Computed values

At the PBEsol level, a TiNi₃Zn₂(101̄0) slab [P3̄m1, no. 164] (3.5 Å slab) shows a surface energy σ of 2.09 J m-2.
Measurements on Li3SmBi2 (P-3m1) find a volume of 22.88 Å³/atom (200 K, diffraction). According to r2SCAN, Li₃SmBi₂ [P3̄m1, no. 164] has a cell volume per atom of 23.9 Å3/atom.
According to BEEF-vdW, a neutral Ta vacancy (14-fold site) in Ta3Ru4Cu [Pmmm] (32-atom cell, from the pure elements) (remark: doubtful: it includes the strain energy of another functional's geometry) has a defect formation energy of 2.51 eV.
At the LDA level, a neutral sulfur vacancy (site 1 of 2) in TeS [P2₁2₁2₁, no. 19] (supercell size: 32 atoms, chemical potential limit: S-rich) (remark: doubtful: it includes the strain energy of another functional's geometry) shows a defect formation energy of 0.78 eV.
According to r2SCAN, potassium at the strontium position (next to 4 Ag and 3 Ga) in Sr₂AgGa [Amm2, no. 38] (site fraction 1/12) has a D(E) averaged from about 0.4 eV below to about 0.4 eV above E_F of 0.723 states/eV per atom.
According to mTASK, a Sr₃SeTe₂(100) slab [Immm, no. 71] (9.1 Å slab) has a CBM depth below vacuum of 0.66 eV.
At the r2SCAN level, PdNi₂Sn₄ [C2/m, no. 12] shows a lattice parameter a of 12.49 angstrom, a lattice parameter b of 4.125 angstrom, a unit-cell parameter c of 5.264 angstrom, a mass per unit volume of 8.850 g cm⁻³, a mean nearest-neighbour distance of 2.664 angstrom and a lattice angle β of the conventional cell of 104.7 deg.
At the MACE-MPA-0 (machine-learned potential) level, Sc5IrNi4 [P4/mmm] (remark: without LO-TO splitting) shows a highest optical phonon frequency at Γ of 255 cm^-1.
At the HSE06 level, a neutral Ti-on-Hf antisite in Hf2Ti3Rh [R-3m] (24-atom cell, from the pure elements) (remark: doubtful: it includes the strain energy of another functional's geometry) shows a defect formation energy of 0.27 eV.
At the r2SCAN level, indium(II) oxide [I4/mmm, no. 139] shows a lattice parameter a of 3.923 angstrom, a unit-cell parameter c of 9.514 angstrom, a mass per unit volume of 5.934 g cm⁻³, a mean nearest-neighbour distance of 2.199 angstrom and an In–neighbour distance averaged over the 4 closest atoms of 2.199 angstrom.
At the r2SCAN level, a Ti₂AgAl₃(112̄0) slab [P3m1, no. 156] (5.8 Å slab) shows a D(E) averaged from about 0.2 eV below to about 0.2 eV above E_F of 0.749 states/eV per atom.
According to PET-OMAD-S (machine-learned potential), Sr₂PdCuAs₄ [Amm2, no. 38] has a polycrystalline shear modulus in the Voigt-Reuss-Hill approximation of 26.55 GPa, a VRH Young's modulus of 70.78 GPa, a ν_H of 0.333, a v_L (polycrystal) of 4.083 km s⁻¹, an isotropic aggregate V_S of 2.044 km s⁻¹ and an elastic-constant Debye temperature T_D of 247.2 K.
At the r²SCAN+D3(BJ)-ATM level, magnesium at the hafnium position (15-fold site) in Hf₃AlN [Cmcm, no. 63] (site fraction 1/18) shows a D(E) averaged from about 0.4 eV below to about 0.4 eV above E_F of 0.466 states/eV per atom.
At the r²SCAN+SOC level, BaPd₄BiP₂ [P4/mmm, no. 123] shows a D(E) averaged from about 0.4 eV below to about 0.4 eV above E_F of 0.603 states/eV per atom.
At the PBEsol level, a neutral selenium vacancy in La₃PSe₂ [P3̄m1, no. 164] (periodic cell with 24 atoms) shows a D(E) averaged from about 0.4 eV below to about 0.4 eV above E_F of 0.566 states/eV per atom.
At the optB88-vdW level, Bi substituting for Te (site 1 of 2) in Li2In2STe3 [C2] (1 in 12) shows a calculated HOMO-LUMO energy gap ΔE_HL of 0.280 eV.
According to PBEsol, Na₆Ag₆Mn₆Te₁₁S [P31m, no. 157] (remark: not the ground state) has a highest spin magnetic moment among all atomic sites of 4.302 μB.
At the rVV10 level, a Cs₂KI₃(112̄0) slab [P3̄m1, no. 164] (10.5 Å slab) (remark: doubtful: it includes the strain energy of another functional's geometry) shows a surface energy σ of 0.23 J m-2.
At the WC level, the (10-10) surface of MoBiF6 [R-3] (4.9 Å film) shows a highest spin magnetic moment among all atomic sites of 2.386 μB.
At the LDA level, a neutral indium vacancy (site 6 of 6) in In₃N₂P [P3m1, no. 156] (periodic cell with 36 atoms) shows a D(E) averaged from about 0.4 eV below to about 0.4 eV above E_F of 0.317 states/eV per atom.
At the HISS level, the (10-10) surface of La2Rh3Ge [P63/mmc] (14.6 Å film) shows a D(E) averaged from about 0.2 eV below to about 0.2 eV above E_F of 0.455 states/eV per atom.
At the r2SCAN level, a RbAg₃Se₂(100) slab [C2/m, no. 12] (15.0 Å slab) shows a calculated lowest direct band-gap energy E_dir of 0.402 eV.
At the HSE06 level, the (001) surface of KMnO4 [Pnma] (3.7 Å film) shows a CBM depth below vacuum of 4.79 eV.
At the PET-OMat-S (machine-learned potential) level, AuBi₂Te [R3̄m, no. 166] shows a polycrystalline shear modulus in the Voigt-Reuss-Hill approximation of 15.96 GPa, a VRH Young's modulus of 43.59 GPa, a single-crystal elastic constant C11 of 77.87 GPa, a single-crystal elastic constant C12 of 43.12 GPa, a single-crystal elastic constant C13 of 47.94 GPa and a single-crystal elastic constant C33 of 57.85 GPa.